Task: estimate the r2SCAN meta-GGA result for Pt5NiPdSi2 in I-4m2, #119 ((001) in-plane biaxial strain of +1%).
Answer: average volume per atom 15.9 A^3/atom

Task: estimate the HSE06 hybrid DFT result for ordered Li0.5Na0.5PbCl3 in R3, #146.
Answer: calculated direct band gap 5.043 eV and median optical transition energy E_med 7.643 eV

Task: estimate the r2SCAN meta-GGA result for orthorhombic perovskite SrSnO3 in Pnma, #62 (applied [001]–[010] shear of +3.6%).
Answer: electron band mass 0.36 mₑ

Task: estimate the DFT (PBEsol) result for Mg2NiCu in Fm-3m, #225.
Answer: average volume per atom 14.3 A^3/atom

Q: What does r²SCAN+D3(BJ) give for In3B3N4As2 in Amm2, #38 (in the unit cell of Ga3B3N4As2)?
A: The optical constant n at 193 nm is 2.236 and the imaginary refractive index (193 nm) is 1.889.

Q: What does HSE06 hybrid DFT give for TiHf3S6Se2 in R-3m (remark: doubtful: it includes the strain energy of another functional's geometry)?
A: The heat of formation is -1.59 eV/atom.

Task: estimate the DFT (PBEsol) result for ZrVO4 in P2/c, #13 (magnetic moments reversed on every other (001) plane).
Answer: average volume per atom 10.3 A^3/atom

Q: What does r²SCAN+D3(BJ) give for red oxygen (O) (under 6 GPa pressure)?
A: The calculated direct band gap is 1.005 eV.

Q: What does rVV10 give for Ga2Te5 in C2/c, #15?
A: The average nearest-neighbor distance at the 4-coordinate Ga site is 2.717 Å.

Task: estimate the MACE-MPA-0 (machine-learned potential) result for BaGa2B2O7 in Cmcm (-4.5% biaxial strain in the (001) plane).
Answer: average volume per atom 12.3 A^3/atom
Experimentally, unstrained BaGa2B2O7 (Cmcm) has a volume of 12.36 Å³/atom (diffraction).

Task: estimate the PET-MAD-S 1.6 (machine-learned potential) result for L12 Pt3Ag in Pm-3m (+0.75% uniaxial strain along [111]).
Answer: energy difference ΔE with respect to the unstrained lattice 0.490 meV per atom and uniaxial tensile stress (negative in compression) 1.269 GPa

Q: What does rev-vdW-DF2 give for La2Mn3ZnSi4 in P-4m2, #115 (spin polarisation off)?
A: The electronic DOS in a window of about ±0.2 eV centered on the Fermi energy is 1.132 states/eV per atom.

Task: estimate the SevenNet-l3i5 (machine-learned potential) result for Au6In2Ag in C2/m, #12.
Answer: average volume per atom 19.3 A^3/atom

Q: What does r2SCAN meta-GGA give for Ag2GeS3 in Cc, #9?
A: The a-axis length is 6.733 Å, the b-axis length is 12.36 Å, the lattice constant c is 6.638 Å, the ρ_calc is 4.800 g/cm³, the average nearest-neighbour interatomic distance is 2.308 Å and the conventional unit cell angle β is 105.5 deg.
In experiments on Ag2GeS3 (orthorhombic, Cmc21), the density is 4.828 g/cm³ (calculated from lattice parameters, X-ray).

Task: estimate the r2SCAN meta-GGA result for W2Co3Ni3 in R32.
Answer: heat of formation 0.11 eV/atom

Q: What does WC give for VCoSi in F-43m, #216?
A: The reciprocal of the direction-averaged inverse hole effective mass is 0.675 mₑ.